Simulation summary

Cu2AuZr (space group Pmm2); EAM (force field) (remark: doubtful: it relaxed to a cell whose proportions differ from the given one's by over 8%); mean atomic volume 15.8 Å³ per atom
Zn4MgSe3Te2 (space group R3m), biaxial ε∥ = +1%, (0001) plane; HSE06 hybrid DFT (remark: without LO-TO splitting); ω_max(Γ) 306 cm^-1
Ni5Ta (space group P-62m), -4.5% uniaxial deformation along [0001]; PBEsol+DMFT; largest long-lived d-shell local moment in the paramagnetic state 0.080 μ_B; instantaneous d-shell moment (maximum over sites) 1.030 μ_B; mass enhancement m*/m 1.374
Ni2ZnCa2 (space group Immm); HSE06 hybrid DFT (remark: without LO-TO splitting); ω_max(Γ) 209 cm^-1
VNiP2 (space group P63/mmc); r²SCAN+rVV10; average DOS within approximately ±0.2 eV of the Fermi level 0.483 states/eV per atom
tetragonal SiS2 (space group I-42d), +0.8% biaxial strain in the (100) plane; HSE06+BSE; n_BSE(589 nm) 2.500
HgZnSeTe (space group Cm); WC (remark: doubtful: it includes the strain energy of another functional's geometry); formation energy from the elements -0.24 eV per atom
SnZnCu2S2Se2 (space group C2); DFT-LDA (remark: doubtful: it includes the strain energy of another functional's geometry); formation energy from the elements -0.45 eV per atom
CaO2 (space group Cmcm); RPA@r²SCAN; formation energy from the elements -2.14 eV per atom; vs experiment: CaO2 (tetragonal, I4/mmm): formation enthalpy = -659 kJ/mol
GaSbO4 (space group F-43m); r²SCAN+D3(BJ); calculated bandgap energy 2.82 eV
Al2Sr2Si2PN5 (space group P1); vdW-DF3-opt1; hole effective mass (harmonic mean over directions) 0.888 m0
KNS3 (space group R3m); HSE06 hybrid DFT; calculated bandgap energy 0.37 eV
Ga6As5N (space group P31m); HSE06 hybrid DFT; mean atomic volume 20.5 Å³ per atom
MoPt (space group Pmma), -1.6% biaxial strain in the (010) plane; SevenNet-l3i5 (machine-learned potential); lowest zone-centre optic mode frequency (negative when imaginary) 54.12 cm^-1
Zn3CuTe4 (space group P-43m), +2% (110) biaxial strain, out-of-plane dimension fixed; PBEsol+D3(BJ); average DOS within approximately ±0.2 eV of the Fermi level 0.533 states/eV per atom
VInO3 (space group R-3); HSE06 hybrid DFT; lowest zone-centre optic mode frequency (negative when imaginary) 141.2 cm^-1
Ca2NBr (space group R3m); DFT (PBEsol); mean atomic volume 20.0 Å³ per atom
Sn3GeS6Se2 (space group P3m1); rVV10 (remark: without LO-TO splitting); ω_max(Γ) 330 cm^-1
CaSrSb (space group I4/mmm), external pressure of 4 GPa; MACE-MPA-0+D3(BJ) (machine-learned potential); mean atomic volume 30.0 Å³ per atom
Pb5HgSe3Te3 (space group P3m1); GFN1-xTB (tight binding); lowest zone-centre optic mode frequency (negative when imaginary) 36.42 cm^-1
CuMgNaSe2 (space group P2/c); MS-B86bl; calculated direct gap Eg,dir 2.559 eV
Mg6GeO8 (space group Fm-3m); DFT (PBEsol); lowest zone-centre optic mode frequency (negative when imaginary) 206.6 cm^-1; ⟨ε∞⟩ 3.162; mean phonon thermal conductivity κph at a temperature of 300 K 14.34 W m-1 K-1; lattice thermal conductivity (κxx + κyy + κzz)/3 at 300 K with one isotope per element 14.75 W m-1 K-1; long-wavelength refractive index n∞ averaged over polarisation directions 1.778; extraordinary minus ordinary refractive index 0.000
SnHgCu2Se2Te2 (space group Fmm2), +1% uniaxial deformation along [010]; optB88-vdW; mean atomic volume 29.2 Å³ per atom
Hf3AgAu2Zn6 (space group Immm); r2SCAN meta-GGA; formation energy from the elements -0.16 eV per atom
ScBaB2O6 (space group R-3); SevenNet-0 (machine-learned potential); C44 19.20 GPa; νH 0.338; longitudinal acoustic velocity (polycrystalline average) 5.293 km/s; speed of sound (shear waves, polycrystal) 2.619 km/s; θD from the mean sound velocity 366.4 K
Al2CuRh (space group P4/mmm); DFT (PBEsol); average DOS within approximately ±0.2 eV of the Fermi level 0.292 states/eV per atom; mean carrier speed at the Fermi energy 7.305 10⁵ m/s; polycrystalline shear modulus in the Voigt-Reuss-Hill approximation 72.82 GPa; VRH-averaged elastic modulus E 190.6 GPa; νH 0.309; longitudinal acoustic velocity (polycrystalline average) 6.126 km/s
MnSrF6 (space group R-3m); DFT (PBEsol) (remark: doubtful); hole effective mass (harmonic mean over directions) 5.119 m0
In2Ga3P3Te2Se (space group Pmm2); DFT-LDA; formation energy from the elements -0.33 eV per atom
Ga2S3 (space group Fddd); DFT (PBEsol) (remark: without LO-TO splitting); ω_max(Γ) 344 cm^-1; vs experiment: Ga2S3 (Cc): highest zone-centre phonon = 411 cm⁻¹ (powder, infrared spectroscopy)
HfZrN2O (space group I4mm), at 6 GPa; r2SCAN meta-GGA; mean atomic volume 16.9 Å³ per atom
Al2GaP3 (space group C2221); evGW0@r²SCAN; calculated direct gap Eg,dir 2.252 eV
AgLiY2Sr2Se6 (space group Amm2); r2SCAN meta-GGA; lowest zone-centre optic mode frequency (negative when imaginary) 40.71 cm^-1